{"formula": "CuAu-ordered CuAlS₂", "xc": "r²SCAN", "volume per atom [A^3/atom]": 18, "experimental value": "CuAlS2 (I-42d): volume = 18.57 Å³/atom (diffraction)"}
{"formula": "Rh₂Te", "sg": "I4/mmm", "xc": "r²SCAN", "volume per atom [A^3/atom]": 18}
{"formula": "fcc Sn", "xc": "r²SCAN+rVV10", "volume per atom [A^3/atom]": 27, "experimental value": "Sn (I41/amd): volume = 27.05 Å³/atom (diffraction)"}
{"formula": "KMo₃Te₃", "sg": "P6₃/m", "xc": "r²SCAN+rVV10", "volume per atom [A^3/atom]": 26}